Simulation summary

crystal & space group & case & theory & remark & V/N [Å³/atom] & experimental value \\
\hline
S5SeW2Zr & Cm, #8 & at a pressure of 6 GPa & SCAN+rVV10 & - & 18.2 & - \\
Bi2BrISe2 & Pm, #6 & +1.6% [001] uniaxial strain & MACE-MPA-0+D3(BJ) (machine-learned potential) & - & 33.2 & - \\
AsSSi & P-1, #2 & +2.4% [100] uniaxial strain & HSE06+D3 & - & 24.2 & - \\
AlMoTi2 & Fm-3m, #225 & - & MS2 & - & 15.8 & - \\
BeZn3S3Te & P3m1 & - & BEEF-vdW & - & 21.2 & - \\
RhAsTe & P213 & - & DFT-PBEsol & - & 19.6 & - \\
zinc-blende PbS & - & - & DFT-HSE06 & - & 36.1 & PbS (Fm-3m): volume = 26.06 Å³/atom (250 K, diffraction) \\
VWPt2 & C2/m & - & DFT-PBEsol & - & 14.5 & - \\
RbLi7O4 & P-43m & - & DFT-HSE06 & - & 10.5 & - \\
K2NiF4-type MnO4Sr2 & - & +1.2% equibiaxial strain in (100) & DFT-HSE06 & not the ground state & 13.0 & unstrained MnO4Sr2 (I4/mmm): volume = 12.80 Å³/atom (diffraction) \\
Al3O8ScZn2 & R-3m, #166 & - & DFT-HSE06 & - & 10.0 & - \\
ZrRu4Ga3 & P4/mmm & - & DFT (LDA) & - & 13.9 & - \\